Calculated properties

We ran PET-OMat-S (machine-learned potential) on hexagonal InAlCu10 (space group P-62m) (biaxially strained by -1% in the (0001) plane) and found that its volume per atom is 12.7 Å^3/atom. When rhombohedral BiHfMg2O6 (space group R3) is calculated with PET-MAD-S 1.6 (machine-learned potential), the volume per atom is 11.9 Å^3/atom. We ran vdW-DF-cx on monoclinic KCl2 (space group C2/m) and found that its volume per atom is 31.8 Å^3/atom. When rhombohedral MoY6O12 (space group R-3) is calculated with r2SCAN+D3(BJ), the volume per atom is 13.4 Å^3/atom. We ran MS-PBEl on trigonal Ga2Pt2ScIn (space group P-3m1) (P = 7.5 GPa) (remark: doubtful: the cell isn't fully relaxed) and found that its volume per atom is 16.3 Å^3/atom. We ran GFN1-xTB (tight binding) on orthorhombic SnGe6Si (space group Amm2) and found that its volume per atom is 25.0 Å^3/atom. We ran MACE-MPA-0 (machine-learned potential) on Sc4PAsBi2 (space group P2/m) (-3% biaxial strain in the (010) plane) and found that its volume per atom is 22.3 Å^3/atom. When ZrSiO4 (I41/a) at ambient pressure is measured, the volume is 10.09 Å³/atom (diffraction). When reidite (ZrSiO4) (space group I41/a) (at 4 GPa) is calculated with HSE, the volume per atom is 9.6 Å^3/atom.